Simulation summary

| crystal | symmetry | case | theory | result | experiment |
|---|---|---|---|---|---|
| AuCu3-type Ga3Lu | - | - | DFT (PBE) | C44 38.69 GPa; ν_VRH 0.273; polycrystalline longitudinal elastic wave velocity v_l 3.758 km/s; polycrystalline transverse sound velocity 2.099 km/s; θ_D from elastic constants 261.8 K | Debye temperature 187 K (single crystal, Grüneisen-Bloch fit to resistivity) |
| As2In3P | I-4m2 | - | GFN1-xTB (tight binding) | C44 21.37 GPa; ν_VRH 0.366; empirical-model Hv 2.547 GPa; polycrystalline longitudinal elastic wave velocity v_l 3.887 km/s; polycrystalline transverse sound velocity 1.787 km/s; θ_D from elastic constants 198.6 K | - |
| AsBInP | R3m | - | DFT-LDA | C44 45.74 GPa | - |
| Na2TaNbO6 | P4/m | - | SevenNet-l3i5 (machine-learned potential) | C44 72.40 GPa; ν_VRH 0.198; polycrystalline longitudinal elastic wave velocity v_l 6.813 km/s; polycrystalline transverse sound velocity 4.179 km/s; θ_D from elastic constants 593.6 K | - |
| AuBi2 | Fm-3m | using the AuIn2 cell parameters | DFT (PBE) | C44 2.58 GPa; ν_VRH 0.474; polycrystalline longitudinal elastic wave velocity v_l 3.318 km/s; polycrystalline transverse sound velocity 0.739 km/s; θ_D from elastic constants 86.00 K | - |
| Si7Sn | P-4m2 | using the GeSi7 cell parameters | DFT (PBEsol) | C44 63.10 GPa; ν_VRH 0.294; polycrystalline longitudinal elastic wave velocity v_l 7.393 km/s; polycrystalline transverse sound velocity 3.994 km/s; θ_D from elastic constants 485.4 K | - |
| fcc Ir | Fm-3m | - | DFT (PBE) | C44 257.4 GPa; ν_VRH 0.240; polycrystalline longitudinal elastic wave velocity v_l 5.417 km/s; polycrystalline transverse sound velocity 3.170 km/s; θ_D from elastic constants 429.0 K | C44 256 GPa (single crystal, 300 K), Poisson's ratio 0.26, longitudinal speed of sound 5380 m/s, or 5.38 km/s (fcc, 293 K), transverse speed of sound 3050 m/s (fcc), Debye temperature 430 K (fcc) |
| B5AsSb4 | R3m | - | PET-OMAD-S (machine-learned potential) | C44 63.72 GPa; ν_VRH 0.218; empirical-model Hv 10.80 GPa; polycrystalline longitudinal elastic wave velocity v_l 5.738 km/s; polycrystalline transverse sound velocity 3.445 km/s; θ_D from elastic constants 441.5 K | - |
| CdHgS2 | P3m1 | - | Stillinger-Weber (force field) | C44 29.37 GPa; ν_VRH 0.286; polycrystalline longitudinal elastic wave velocity v_l 4.149 km/s; polycrystalline transverse sound velocity 2.273 km/s; θ_D from elastic constants 258.1 K | - |
| hexagonal SeZn | - | - | MACE-MPA-0 (machine-learned potential) | C44 22.21 GPa; ν_VRH 0.308; polycrystalline longitudinal elastic wave velocity v_l 4.306 km/s; polycrystalline transverse sound velocity 2.269 km/s; θ_D from elastic constants 262.5 K | SeZn (F-43m): Poisson's ratio 0.28 (polycrystal, CVD), longitudinal speed of sound 4.58 km/s, transverse speed of sound 2.46 km/s; SeZn (cubic, F-43m): Debye temperature 273 K (300 K) |
| AuIn2 | Fm-3m | - | r²SCAN+D4 | C44 27.12 GPa | - |
| GePbSi14 | P-42m | - | PET-OMAD-S (machine-learned potential) | C44 52.61 GPa | - |